Simulation summary

| Compound | Symmetry | System | Functional | Result | observed |
|---|---|---|---|---|---|
| GeBi2Se4 | R-3m, #166 | under biaxial strain of +1.6% in the (0001) plane | PBEsol | cell parameter a 3.921 Å; lattice parameter c 39.23 Å; mass per unit volume 7.692 g/cm³; average nearest-neighbour interatomic distance 2.793 Å; d_min(Se–first shell) 2.695 Å; longest Se–X distance (X = first-shell neighbor) 2.988 Å | - |
| C28H24N2O4S4 | P-1 | at 0.5 GPa | r2SCAN+D3(BJ) | cell parameter a 4.656 Å; cell parameter along the b axis 10.87 Å; lattice parameter c 12.51 Å; mass per unit volume 1.602 g/cm³; average nearest-neighbour interatomic distance 1.202 Å; d_min(C–first shell) 1.079 Å | - |
| β-chromium orthophosphate | - | ferromagnetic configuration | PBEsol | cell parameter a 5.155 Å; cell parameter along the b axis 7.782 Å; lattice parameter c 6.125 Å; mass per unit volume 3.973 g/cm³; average nearest-neighbour interatomic distance 1.607 Å | CrPO4 (Cmcm): a = 5.165, b = 7.75, c = 6.131 Å (on the paper's own axes) |
| SnMnTl2Te4 | I-42m, #121 | under biaxial strain of +2% in the (001) plane | r2SCAN | cell parameter a 8.818 Å; lattice parameter c 7.057 Å; mass per unit volume 6.614 g/cm³; average nearest-neighbour interatomic distance 2.969 Å; d_min(Mn–first shell) 2.782 Å; longest Mn–X distance (X = first-shell neighbor) 2.782 Å | unstrained SnMnTl2Te4 (I-42m): a = 8.45 Å |
| GaCd2AgSe4 | Cm, #8 | under biaxial strain of +2% in the (010) plane | r2SCAN | cell parameter a 15.75 Å; cell parameter along the b axis 4.113 Å; lattice parameter c 7.557 Å; mass per unit volume 5.424 g/cm³; average nearest-neighbour interatomic distance 2.525 Å; d_min(Ga–first shell) 2.389 Å | unstrained GaCd2AgSe4 (orthorhombic wurtzite superstructure): density = 5.763 g/cm³ (calculated from lattice parameters) |
| Zn2AuCdY4 | Pmm2, #25 | - | r2SCAN | cell parameter a 3.626 Å; cell parameter along the b axis 5.105 Å; lattice parameter c 10.18 Å; mass per unit volume 7.010 g/cm³; average nearest-neighbour interatomic distance 3.085 Å | - |
| Zr2Al4C5 | R-3m, #166 | under biaxial strain of +1.5% in the (10-10) plane | r2SCAN | cell parameter a 3.335 Å; lattice parameter c 41.62 Å; mass per unit volume 4.308 g/cm³; average nearest-neighbour interatomic distance 2.099 Å; d_min(Zr–first shell) 2.359 Å; longest Zr–X distance (X = first-shell neighbor) 2.410 Å | - |
| PdPtNi4Mn2 | Pmmm, #47 | under biaxial strain of +1.5% in the (001) plane | r2SCAN | cell parameter a 3.728 Å; cell parameter along the b axis 3.751 Å; lattice parameter c 7.257 Å; mass per unit volume 10.57 g/cm³; average nearest-neighbour interatomic distance 2.600 Å; d_min(Pd–first shell) 2.601 Å | - |
| chalcopyrite TlCuTe2 | - | - | r2SCAN | cell parameter a 6.305 Å; lattice parameter c 12.65 Å; mass per unit volume 6.907 g/cm³; average nearest-neighbour interatomic distance 2.660 Å; d_min(Te–first shell) 2.576 Å; longest Te–X distance (X = first-shell neighbor) 2.576 Å | - |
| Nb5Te4 | I4/m, #87 | - | r2SCAN | cell parameter a 10.37 Å; lattice parameter c 3.705 Å; mass per unit volume 8.125 g/cm³; average nearest-neighbour interatomic distance 2.807 Å; d_min(Nb–first shell) 2.789 Å; longest Nb–X distance (X = first-shell neighbor) 3.018 Å | a = 10.231, c = 3.719 Å (Ti5Te4 type) |
| Au7In2Ga2 | C2/m | -1.5% biaxial strain in the (001) plane | PBEsol | cell parameter a 11.84 Å; cell parameter along the b axis 8.729 Å; lattice parameter c 4.337 Å; mass per unit volume 13.68 g/cm³; average nearest-neighbour interatomic distance 2.626 Å; d_min(Ga–first shell) 2.558 Å | - |
| InSc2Se | P63/mmc, #194 | - | r2SCAN | cell parameter a 3.693 Å; lattice parameter c 15.31 Å; mass per unit volume 5.211 g/cm³; average nearest-neighbour interatomic distance 2.777 Å | - |
| PbS3 | P21/m, #11 | at 1.5 GPa | r2SCAN+rVV10 | cell parameter a 5.507 Å; cell parameter along the b axis 4.023 Å; lattice parameter c 8.961 Å; mass per unit volume 5.284 g/cm³; average nearest-neighbour interatomic distance 2.287 Å; d_min(S–first shell) 1.890 Å | - |
| Ag3Cu2NiIn2 | R3m | - | r2SCAN | cell parameter a 4.472 Å; lattice parameter c 22.15 Å; mass per unit volume 9.598 g/cm³; average nearest-neighbour interatomic distance 2.629 Å; d_min(Ag–first shell) 2.684 Å; longest Ag–X distance (X = first-shell neighbor) 3.253 Å | - |
| TlSe-type In0.5Ga0.5Se | - | under biaxial strain of +3.6% in the (001) plane | r2SCAN | cell parameter a 8.413 Å; lattice parameter c 6.251 Å; mass per unit volume 5.141 g/cm³; average nearest-neighbour interatomic distance 2.608 Å; d_min(Ga–first shell) 2.435 Å; longest Ga–X distance (X = first-shell neighbor) 2.435 Å | unstrained In0.5Ga0.5Se (I4/mcm): a = 8.051, c = 6.317 Å (X-ray diffraction) |
| hexagonal palladium monotelluride | - | - | r2SCAN | cell parameter a 4.184 Å; lattice parameter c 5.741 Å; mass per unit volume 8.930 g/cm³; average nearest-neighbour interatomic distance 2.810 Å | a = 4.152, c = 5.672 Å (diffraction), density = 9.18 g/cm³ (kotulskite, nickeline type) |
| AlGaNSb | Pmn21, #31 | - | r2SCAN+D3(BJ) | cell parameter a 3.131 Å; average nearest-neighbour interatomic distance 2.098 Å | - |
| Ti2SiMoC4 | P3m1, #156 | - | r2SCAN | cell parameter a 3.232 Å; lattice parameter c 10.88 Å; mass per unit volume 4.519 g/cm³; average nearest-neighbour interatomic distance 1.972 Å | - |
| ScBaP2O8 | P-3m1, #164 | - | PBEsol | cell parameter a 5.267 Å; lattice parameter c 7.375 Å; mass per unit volume 3.489 g/cm³; average nearest-neighbour interatomic distance 1.692 Å | - |
| Cr2VTiN4 | Pmmm, #47 | at 2 GPa | r2SCAN | cell parameter a 2.954 Å; cell parameter along the b axis 4.187 Å; lattice parameter c 5.913 Å; mass per unit volume 5.875 g/cm³; average nearest-neighbour interatomic distance 2.085 Å; d_min(N–first shell) 2.077 Å | - |
| VHf2S4Se2 | Cm, #8 | - | rev-vdW-DF2 | cell parameter a 18.35 Å; cell parameter along the b axis 3.531 Å; lattice parameter c 5.903 Å; mass per unit volume 6.026 g/cm³; average nearest-neighbour interatomic distance 2.485 Å; conventional-cell β 90.19 degrees | - |
| CaCu5-type Co5Y | - | - | PBEsol | cell parameter a 4.828 Å; lattice parameter c 3.892 Å; mass per unit volume 8.105 g/cm³; average nearest-neighbour interatomic distance 2.459 Å; d_min(Co–first shell) 2.394 Å; longest Co–X distance (X = first-shell neighbor) 2.414 Å | a = 4.914, c = 3.982 Å (diffraction), density = 7.6 g/cm³ (X-ray density) |
| SnPb4Se5 | R-3m, #166 | - | r2SCAN | cell parameter a 4.347 Å; lattice parameter c 53.27 Å; mass per unit volume 7.671 g/cm³; average nearest-neighbour interatomic distance 3.067 Å | - |
| GaIn2P2As | Cm, #8 | - | HSE06 | cell parameter a 13.64 Å; cell parameter along the b axis 4.100 Å; lattice parameter c 5.832 Å; mass per unit volume 4.907 g/cm³; average nearest-neighbour interatomic distance 2.451 Å; conventional-cell β 115.2 degrees | - |
| Zn2AuPd5Ca8 | Fmm2, #42 | Fmm2 site ordering, fraction of unlike pairs = 33% | r2SCAN | cell parameter a 8.141 Å; cell parameter along the b axis 8.772 Å; lattice parameter c 21.80 Å; mass per unit volume 5.037 g/cm³; average nearest-neighbour interatomic distance 2.847 Å | - |
| SnZrPb2O6 | Pm, #6 | - | PBEsol | cell parameter a 4.158 Å; cell parameter along the b axis 4.114 Å; lattice parameter c 8.273 Å; mass per unit volume 8.455 g/cm³; average nearest-neighbour interatomic distance 2.101 Å; conventional-cell β 91.01 degrees | - |
| K2CdGe | Cmcm | at 1 GPa | HSE06 | cell parameter a 10.40 Å; cell parameter along the b axis 8.074 Å; lattice parameter c 6.233 Å; mass per unit volume 3.340 g/cm³; average nearest-neighbour interatomic distance 3.074 Å; d_min(K–first shell) 3.542 Å | - |
| Ta2PdS6 | C2/m | +0.75% biaxial strain in the (001) plane | r2SCAN+D3(BJ) | cell parameter a 11.92 Å; cell parameter along the b axis 3.301 Å; lattice parameter c 9.970 Å; mass per unit volume 6.212 g/cm³; average nearest-neighbour interatomic distance 2.401 Å; d_min(Ta–first shell) 2.484 Å | Ta2PdS6 (C2/m): a = 11.787, b = 3.272, c = 9.971 Å (diffraction, on the paper's own axes) |
| Ru6Ir | R-3m, #166 | - | r2SCAN | cell parameter a 2.681 Å; lattice parameter c 46.03 Å; mass per unit volume 13.89 g/cm³; average nearest-neighbour interatomic distance 2.667 Å | - |
| TaPd6Sb | P4/mmm | - | PBEsol | cell parameter a 3.942 Å; lattice parameter c 7.963 Å; mass per unit volume 12.63 g/cm³; average nearest-neighbour interatomic distance 2.740 Å | - |
| Ga2Pu | P6/mmm, #191 | under biaxial strain of +0.75% in the (11-20) plane | PBEsol | cell parameter a 4.531 Å; lattice parameter c 3.284 Å; mass per unit volume 10.98 g/cm³; average nearest-neighbour interatomic distance 2.757 Å; d_min(Ga–first shell) 2.599 Å; longest Ga–X distance (X = first-shell neighbor) 2.625 Å | unstrained Ga2Pu (AlB2 type, P6/mmm): density = 9.77 g/cm³ (X-ray); unstrained Ga2Pu (P6/mmm): a = 4.248, c = 4.12 Å |
| Re3PtS4Te4 | R3m | - | r2SCAN | cell parameter a 6.996 Å; lattice parameter c 19.88 Å; mass per unit volume 8.234 g/cm³; average nearest-neighbour interatomic distance 2.480 Å | - |